crystal & space group & system & theory & result & observed \\
\hline
scheelite-type hafnium germanate & - & - & r2SCAN & mean linear thermal expansion at 300 K in the full quasi-harmonic approximation by r2SCAN 4.8 10⁻⁶/K; share of the positive part of the expansion at 300 K that modes with a negative Grüneisen parameter cancel, by r2SCAN 0.00 % & - \\
orthorhombic AlMgSbTe & Pna2₁ & temperature: 300 & Boltzmann equation in PET-MAD, on a structure that the potential relaxed and DFT didn't & mean lattice thermal conductivity at 300 K by the Boltzmann equation in a learned potential 10.53 W/(m K); lattice thermal conductivity in its best direction at 300 K by the Boltzmann equation in a learned potential 12.23 W/(m K); lattice thermal conductivity in its worst direction at 300 K by the Boltzmann equation in a learned potential 9.32 W/(m K); ratio of the best direction's lattice thermal conductivity to the worst's at 300 K by the Boltzmann equation in a learned potential 1.31; mean lattice thermal conductivity with one isotope of each element at 300 K by the Boltzmann equation in a learned potential 10.84 W/(m K); mean width of the phonons, as a share of their frequency, at 300 K by the Boltzmann equation in a learned potential 0.69 % & - \\
AgScSe2 & P-3m1 & (10-12) surface & r2SCAN & surface energy 0.35 J/m2 & - \\
tetragonal Co₃Fe₈Ni & P4/mmm & (201) face & r2SCAN & surface energy 2.75 J/m2 & - \\
orthorhombic Ge₃P₄ & Pnma & temperature: 300 & r2SCAN & lattice thermal conductivity along c at 300 K by the Boltzmann equation in r2SCAN 47.25 W/(m K) & - \\
InTaO3 & R-3 & - & r2SCANh & theoretical band gap 1.84 eV & - \\
AuBe2 & Fd-3m & - & r2SCAN & density 10.86 g/cm³; energy above competing phases 9 meV/atom; cohesive energy 3.79 eV/atom; states at Fermi level 0.12 per eV per atom & - \\
trigonal I₂Sc₄Te₃ & P-3m1 & - & vdW-DF-cx & net moment 0.00 μB/atom & - \\
trigonal As₂GaSi₅SrZn & P-3m1 & - & Boltzmann equation in r2SCAN & share of the lattice thermal conductivity that is tunnelling between modes at 300 K by the Boltzmann equation in r2SCAN 5.37 %; mean width of the phonons, as a share of their frequency, in r2SCAN at 300 K 0.9 %; mean lattice thermal conductivity at 300 K by the Boltzmann equation in r2SCAN 12.81 W/(m K) & - \\
B6P & R-3m & temperature: 300, grain: 2 & Boltzmann equation in the hybrid HSE06 & mean lattice thermal conductivity at 300 K by the Boltzmann equation in HSE06 221.32 W/(m K); lattice thermal conductivity in its worst direction at 300 K by the Boltzmann equation in HSE06 205.98 W/(m K); ratio of the best direction's lattice thermal conductivity to the worst's at 300 K by the Boltzmann equation in HSE06 1.11; mean width of the phonons, as a share of their frequency, at 300 K by the Boltzmann equation in HSE06 0.13 %; share of the lattice thermal conductivity that is tunnelling between modes at 300 K by the Boltzmann equation in HSE06 0.12 %; mean lattice thermal conductivity in grains of 2 nm at 300 K by the Boltzmann equation in HSE06 3.13 W/(m K) & thermal conductivity = 0.38 W/(cm K), or 38 W/(m K) (rhombohedral) \\
NaYMg2S4 & P-3m1 & - & HSE06 & theoretical band gap 3.48 eV & - \\
TaMoO4 & I41md & temperature: 300 & r2SCAN+U & share of the heat-carrying phonons' scattering that is by four-phonon collisions at 300 K by the Boltzmann equation in r2SCAN+U 4.6 %; free path beyond which half of the heat is carried at 300 K by the Boltzmann equation in r2SCAN+U 79.2 nm & - \\
tetragonal PZT 50/50 & I4mm & - & harmonic phonons in HSE06 (as a correction to r2SCAN's) & mean phonon frequency by HSE06 293 cm⁻¹; zero-point energy by HSE06 54.5 meV per atom; lowest phonon among the waves that double the cell (negative if imaginary) by HSE06 24 cm⁻¹; top of the phonon spectrum by HSE06 825 cm⁻¹; mean force constant of Zr by HSE06 378 N/m; mean frequency of Zr's vibrations by HSE06 229 cm⁻¹ & - \\
RaGe2Te5 & Fd-3m & - & r2SCAN+rVV10 & density 5.42 g/cm³; energy above competing phases 66 meV/atom; cohesive energy 3.27 eV/atom & - \\
TiTa3C2N2 & R-3m & - & r2SCAN & resistivity at 300 K of a square wire 8 nm wide in r2SCAN 44.9 μΩ cm & - \\
monoclinic cesium tetraiodocadmate & P2₁/m & - & r2SCAN+rVV10 & volume 47.4 Å³/atom & volume = 48.51 Å³/atom (diffraction) \\
trigonal Al₂B₂O₇Sr & P312 & - & r2SCAN & electronic permittivity 2.36; lowest optical vibration at Γ 78 cm⁻¹; highest vibration at Γ, with the longitudinal shift 1414 cm⁻¹ & - \\
hexagonal BaLiSb & P6₃/mmc & - & r2SCAN+rVV10 & bulk modulus 33 GPa & - \\
hexagonal barium oxide & P6₃/mmc & carriers: electrons & full matrix elements in PBEsol, on HSE06's bands & electron mobility from full matrix elements 44 cm²/(V s) & - \\
monoclinic Ag₄CdP₁₂ & P2₁/c & temperature: 300 & Boltzmann equation in the hybrid HSE06 & mean width of the phonons, as a share of their frequency, at 300 K by the Boltzmann equation in HSE06 3.50 % & - \\
TeSe2 & P-1 & - & HSE06 & theoretical least direct gap 0.67 eV & - \\
rhombohedral AlCo₂Rh₃S₈ & R-3m & (10-17) face & r2SCAN+rVV10 & surface energy 1.40 J/m2 & - \\
ZrGeO4 & I41/a & - & r2SCAN & density 6.02 g/cm³; energy above competing phases -15 meV/atom; cohesive energy 6.29 eV/atom & - \\
orthorhombic CaPd₆Sb₆Sr₂Ti₃ & Fdd2 & (110) face & r2SCAN & surface energy 0.93 J/m2 & - \\